Calculated properties

TlGeI₃ in R3m, rhombohedral; r2SCAN; unit-cell edge length a: 8.244 angstrom; cell length c: 11.11 angstrom; ρ_calc: 5.013 g/cc; mean distance to the closest neighbouring atom: 2.891 angstrom
LiMn₂Te₄ in Fd3̄m, cubic, spins ferromagnetic; HSEsol; net magnetization: 1.00 μB/atom
LaAlTe3 in I-4m2; PBEsol; formation enthalpy: -0.82 eV/atom
Zr2Ti3N5 in R-3m; r2SCAN; mean density of states in a window of roughly ±0.2 eV centred on EF: 0.383 states/eV per atom
CrHI in P6₃/mmc, hexagonal; SevenNet-0 (machine-learned potential) (remark: without LO-TO splitting); highest-frequency Γ mode without LO–TO splitting: 2548 cm^-1
MoSeTe in P-6m2, +1% biaxial strain in the (0001) plane; LDA (VWN); computed Eg^dir: 0.591 eV
L12 Pt₃Ga, +1.5% uniaxial strain along [111]; PBEsol; volume per atom: 14.8 A^3/atom [experiment: unstrained Pt3Ga (P4/mbm): volume 14.76 Å³/atom (diffraction)]
AlB₅As₆ in P6̄m2, hexagonal; PET-OMAD-S (machine-learned potential) (remark: doubtful: it includes the strain energy of another functional's geometry); formation enthalpy: 0.66 eV/atom